Computed values

Compound	Space group	System	Functional	Cell volume per atom [Å³/atom]	measured
Cu2 Li1 P2	I4/mmm	-	rev-vdW-DF2	14.3	volume 14.43 Å³/atom (diffraction)
β-cristobalite silica	I-42d	8 GPa	LDA	11.1	SiO2 (P3221) at ambient pressure: volume 12.56 Å³/atom (diffraction)
Al1 As2 B1	P-4m2	-	PET-OMAD-S (machine-learned potential)	18.0	-
Mo	Im-3m	-	AM05	15.2	volume 15.59 Å³/atom (diffraction)
fcc titanium	-	-	LDA	16.0	Ti (P63/mmc): volume 17.64 Å³/atom (diffraction)
boron subphosphide (B6P)	R-3m	-	WC	8.7	-
wurtzite CdSe	P63mc	-	r²SCAN	28.9	volume 28.05 Å³/atom (diffraction)
Al1 B1 N1 P1	P3m1	+0.5% uniaxial deformation along [11-20]	GGA-PBEsol	11.5	-
hcp Mg	P63/mmc	-	PET-OMAD-S (machine-learned potential)	22.4	volume 23.79 Å³/atom (diffraction)
KLiTe	P4/nmm	-	WC	29.4	volume 30.12 Å³/atom (diffraction)
ilmenite-type magnesium metagermanate	-	-	PET-OMAD-S (machine-learned potential)	9.8	volume 9.67 Å³/atom (diffraction)
B1 hafnium nitride	-	-	rev-vdW-DF2	11.5	volume 11.53 Å³/atom (diffraction)
zincblende cadmium sulphide	-	biaxial ε_∥ = +2.25%, (110) plane	LDA	24.6	unstrained CdS (F-43m): volume 24.81 Å³/atom (diffraction)
half-Heusler YNiSb	-	biaxial ε_∥ = +2.4%, (001) plane	PET-OMAD-S (machine-learned potential)	21.3	unstrained YNiSb (F-43m): volume 20.96 Å³/atom (diffraction)
Ni1 Sc1	Pm-3m	4 GPa	r2SCAN+rVV10	15.0	Ni1 Sc1 (Pm-3m) at ambient pressure: volume 15.94 Å³/atom (diffraction)
AlB2-type scandium diboride	-	15 GPa	r²SCAN	9.4	ScB2 (P6/mmm) at ambient pressure: volume 10.08 Å³/atom (diffraction)
antifluorite sodium selenide	-	-1.5% uniaxial deformation along [001]	PET-OMAD-S (machine-learned potential)	25.8	unstrained Na2Se (Fm-3m): volume 26.31 Å³/atom (diffraction)
Mo1 Ru1 Si1	F-43m	-	r²SCAN	16.1	-
tantalum (Ta)	Im-3m	-	GGA-PBEsol	17.7	volume 18.06 Å³/atom (diffraction)
Se1 Te1 Zn2	P-4m2	-	Stillinger-Weber (force field)	25.6	-
Mg1 Te2 Zn1	P-4m2	-	PET-OMAD-S (machine-learned potential)	30.6	-
Ag1 Ir1 Mo1 Ru1	P3m1	-	LDA	14.5	-
Cs2AgSbCl6 double perovskite	Fm-3m	-	LDA	28.0	volume 30.32 Å³/atom (213 K, diffraction)
PdCu2Sn	P-6m2	-	PET-OMat-S (machine-learned potential)	17.2	-